Calculated properties

PET-MAD-S 1.6 (machine-learned potential) run on Bi2Se3O10 (C2/c), biaxial ε∥ = -2.4%, (001) plane finished: strain energy per atom = 3.876 meV per atom, direction-averaged in-plane stress σip (positive for tension) = -1.832 GPa
DFT-PBE run on SrSn3 (Pm-3m) finished: mass density = 6.365 g/cc, avg. NN distance rNN = 3.446 Å, a = 4.874 Å, avg. NN distance at the Sn site (12 neighbors) = 3.446 Å
DFT-PBEsol run on HfSSe, sheet finished: avg. NN distance rNN = 2.568 Å, thickness t measured between outermost atomic centres = 3.010 Å, a = 3.649 Å, avg. NN distance at the Hf site (6 neighbors) = 2.591 Å
DFT (r2SCAN) run on Ge5SSe2Te2 (P1) finished: CBM effective mass = 0.26 m_0
DFT-PBE run on Ge2BiSbS5 (Cm) (remark: doubtful: it includes the strain energy of another functional's geometry) finished: enthalpy of formation = -0.22 eV atom⁻¹
DFT-PBEsol run on AgAl (P-6m2) finished: basal-plane resistivity scaling figure of merit (ρ0λ) = 12.19 10⁻¹⁶ Ω m², bulk resistivity × MFP, c direction = 11.85 10⁻¹⁶ Ω m²
DFT-PBEsol run on HfZrSi2O8 (I-4m2), at 20 GPa finished: a = 6.403 Å, c-axis length = 5.850 Å, mass density = 6.285 g/cc, avg. NN distance rNN = 1.672 Å, shortest Hf–neighbor distance in the first coordination shell = 2.040 Å, distance from Hf to its farthest first-shell neighbor = 2.211 Å
SevenNet-l3i5 (machine-learned potential) run on Ge3SiO8 (Cc) finished: volume = 9.3 Å³/atom
SevenNet-0 (machine-learned potential) run on Cs2CuBiF6 (P4/mmm) finished: volume = 21.3 Å³/atom
PET-MAD-S 1.6+D3(BJ) (machine-learned potential) run on Sc5YN6 (C2/m) (remark: without LO-TO splitting) finished: highest-frequency Γ mode without LO–TO splitting = 672 cm^-1
Tersoff (force field) run on Ge7Si (Amm2) (remark: without LO-TO splitting) finished: highest-frequency Γ mode without LO–TO splitting = 419 cm^-1
DFT-PBE run on LiInTaP3 (Ama2) finished: DOS within ~0.4 eV of EF = 0.340 states/eV per atom
DFT-PBEsol run on cubic strontium titanium trioxide, uniaxial strain ∥ [110]: -0.8% finished: strain energy per atom = 0.711 meV per atom, axial stress under uniaxial loading (tensile positive) = -2.335 GPa
GFN1-xTB (tight binding) run on InGa2P3 (R3), 1.5 GPa finished: volume = 23.0 Å³/atom
DFT-PBEsol run on AlB2-type NbB2 (P6/mmm) finished: volume = 9.1 Å³/atom
GW (G0W0@PBEsol) run on trigonal yttrium oxide fluoride finished: computed direct gap Eg,dir = 7.220 eV [measured: band gap 7.2 eV (powder)]
PET-OMat-S (machine-learned potential) run on Zr3W3Al2C4 (P3m1) finished: bulk modulus B = 183 GPa
DFT-PBE run on TiCrO3 (R32), +1% biaxial strain in the (0001) plane finished: out-of-plane strain normal to (0001) = -0.965 %
SevenNet-0 (machine-learned potential) run on CrMoO6 (P4mm), cell parameters taken from WMoO6 (remark: without LO-TO splitting) finished: highest-frequency Γ mode without LO–TO splitting = 935 cm^-1
DFT (LDA) run on pyrochlore lanthanum dititanate (Fd-3m), uniaxial strain ∥ [110]: +0.5% finished: volume = 12.5 Å³/atom [measured: unstrained La2Ti2O7 (P21): volume 12.65 Å³/atom (diffraction)]
DFT (r2SCAN) run on GaAlN2 (P4/mmm), cell parameters taken from ScAlN2 finished: lowest optical-branch frequency at the BZ center (negative for an imaginary mode) = 135.4 cm^-1
MACE-MPA-0 (machine-learned potential) run on PdNiSn2 (Pmn21) finished: volume = 18.6 Å³/atom
rev-vdW-DF2 run on boron nitride (P-6m2) finished: polycrystalline shear modulus in the Voigt-Reuss-Hill approximation = 96.30 GPa, E_VRH = 235.0 GPa, elastic stiffness coefficient c11 = 889.0 GPa, elastic stiffness coefficient c12 = 201.1 GPa, elastic stiffness coefficient c13 = -0.59 GPa [measured: BN (hexagonal, P63/mmc): Young's modulus 33.9 GPa (ceramic, 297 K, hot-pressed, 97% BN, perpendicular to molding pressure); BN (zincblende, F-43m): shear modulus 399 GPa (single crystal, Brillouin scattering)]
SevenNet-l3i5 (machine-learned potential) run on ZrMoCSi (R3m) finished: enthalpy of formation = -0.53 eV atom⁻¹